DFT results

Calculations on monoclinic Cu1 O6 Sr2 Ta1 in C2/m with r2SCAN+U with independent particles and r2SCAN+U's gap yield a spread of the onset of absorption between polarisations of 0.02 eV, an electronic permittivity by independent particles of 8.20 and an absorption coefficient at 589 nm of 40.72 per μm.
Calculations on trigonal Ba1 Li2 Te6 Y4 in P3m1 with DFT-r2SCAN yield a redness a* less yellowness b* of 17.
With DFT-r2SCAN, we obtain for orthorhombic Al4 Cu3 Si4 in Ibam a spin polarisation of the current, negative for the minority spin of 0.00 %, a lowest plasma frequency of any direction of 2.88 eV, a highest plasma frequency of any direction of 5.88 eV, a resistivity times mean free path of 18.2 10⁻¹⁶ Ω m², a resistivity times mean free path, along the best axis of 11.5 10⁻¹⁶ Ω m² and a resistivity times mean free path, along the worst axis of 36.1 10⁻¹⁶ Ω m².
With r2SCAN+rVV10, we obtain for orthorhombic Al1 Mg1 Sb1 Te1 in Pmn2_1 a density of 4.00 g/cm³, an energy above competing phases of 49 meV/atom and a cohesive energy of 3.30 eV/atom.
Calculations on orthorhombic B2 C14 Ca1 in Cmmm with DFT-r2SCAN yield a formation energy of -0.10 eV/atom.
Calculations on cubic As1 Fe16 Ga7 Sc6 in Fm-3m with DFT-r2SCAN yield a density of 6.45 g/cm³, a cohesive energy of 4.32 eV/atom and a states at Fermi level of 0.49 per eV per atom.
Calculations on the monoclinic As1 Cd1 Sb3 Zn1 (2 1 0) surface in P2_1/c with DFT-r2SCAN yield a surface energy of 0.38 J/m2.
With r2SCAN+rVV10, we obtain for the monoclinic H1 P1 Sr2 (1 1 -1) surface in P2_1/c a surface energy of 0.70 J/m2.
Calculations on NaCuO2 in Pmmn with r2SCAN+U yield a shear modulus of 50 GPa and a Young's modulus of 123 GPa.
Calculations on rhombohedral Al13 Co15 in R-3 with DFT-r2SCAN yield a formation energy of -0.47 eV/atom.
Calculations on monoclinic O8 Sn3 Zr1 in P2 with DFT-r2SCAN yield a shear modulus of 82 GPa and a Young's modulus of 214 GPa.
In experiments on Al2O3 (R-3c), the highest zone-centre phonon is 751 cm⁻¹ (corundum, ceramic, Raman backscattering). Calculations on α-Al2O3 in R-3c with DFT-r2SCAN (remark: without LO-TO splitting) yield a highest zone-center phonon frequency of 758 cm-1.